Q: What does DFT (PBEsol) give for Ba substituting for Na (11-fold site) in Na5Cd2As3 [I4/mmm] (10% Ba)?
A: The density of states N(E) averaged over approximately E_F ± 0.4 eV is 0.170 states/eV per atom.

Task: estimate the DFT (PBEsol) result for a neutral native zinc interstitial in rhombohedral magnesium zinc tin oxide MgZnSn2O6 [R3, no. 146] (40-site supercell) (remark: doubtful: the result may have an error that comes from the set-up or the analysis).
Answer: maximum atomic displacement in the host lattice 1.808 angstrom

Task: estimate the MACE-MPA-0 (machine-learned potential) result for RbRu2Ge2 [Fddd] (remark: without LO-TO splitting).
Answer: maximum zone-center phonon frequency (no LO-TO splitting) 244 cm⁻¹

Task: estimate the DFT-LDA result for a silicon-on-phosphorus substitution (site 5 of 6) in trigonal indium gallium phosphide In2GaP3 [P3m1, no. 156] (x_Si = 16.7%) (remark: doubtful).
Answer: total spin moment m_s of the cell 0.002 μ_B and maximum local spin moment 0.001 μ_B

Q: What does PW91 give for the (001) surface of orthorhombic titanium niobium nitride Ti4NbN5 [Immm, no. 71] (7.6 Å thick film)?
A: The calculated electronic band gap is 0.0 eV.

Task: estimate the PBE+D3 result for the (11-20) surface of hexagonal NaGeN [P63mc, no. 186] (6.2 Å thick film) (remark: doubtful: it includes the strain energy of another functional's geometry).
Answer: surface energy γ 1.1 J/m^2

Q: What does DFT (PBEsol) give for trigonal SiGe3O8 [P3, no. 143]?
A: The volume is 17 Å³/atom.

Q: What does DFT (PBEsol) give for the (010) surface of monoclinic Si2CGe [Cm, no. 8] (6.8 Å thick film)?
A: The average nearest-neighbor distance is 1.971 angstrom, the slab thickness between the outermost nuclei is 6.334 angstrom and the shortest nearest-neighbor distance is 1.793 angstrom.

Task: estimate the DFT (PBEsol) result for a mercury-on-indium substitution in rhombohedral indium iron oxide InFe3O6 [R3, no. 146] (substitution level 1/4).
Answer: total spin moment m_s of the cell 19 μ_B and maximum local spin moment 3.514 μ_B

Q: What does MACE-MPA-0 (machine-learned potential) give for the (11-20) surface of GaAlP2 [P3m1] (5.8 Å film)?
A: The surface energy γ is 0.7 J/m^2.

Task: estimate the DFT (PBE) result for the (010) surface of monoclinic Pt3Se4Te2 [C2/m, no. 12] (3.9 Å thick film).
Answer: surface energy γ 0.4 J/m^2

Q: What does r²SCAN+rVV10 give for the (11-20) surface of trigonal gallium aluminum nitride GaAlN2 [P3m1, no. 156] (4.8 Å thick film)?
A: The calculated direct band gap is 1.862 eV.

Task: estimate the DFT-LDA result for a two-dimensional structure of α-TiNBr [Pmmn, no. 59] (2-layer).
Answer: VBM depth below vacuum 6.5 eV

Task: estimate the PBE0@PBE result for the (11-20) surface of trigonal magnesium zinc oxide MgZnO2 [P3m1, no. 156] (9.9 Å thick film).
Answer: calculated direct band gap 4.508 eV
Experiment gives MgZnO2 (alloy, P63mc) a band gap of 4.5 eV (film).

Q: What does DFT (PBE) give for a neutral C vacancy in HfWCN [P3m1] (36-atom cell, from the pure elements)?
A: The E_f is 2.3 eV.

Task: estimate the SevenNet-0 (machine-learned potential) result for rhombohedral calcium cadmium tin oxide CaCdSn2O6 [R3, no. 146].
Answer: Voigt–Reuss–Hill shear modulus 46.57 GPa, polycrystalline Young's modulus (Hill) 124.5 GPa, highest zone-center phonon frequency of the computed cell 569.5 cm⁻¹, enthalpy of mixing ΔH_mix from the R-3 end members CaSnO3 and CdSnO3 -6.481 meV/atom, ν_H 0.337 and speed of sound (longitudinal, polycrystalline) 5.682 km/s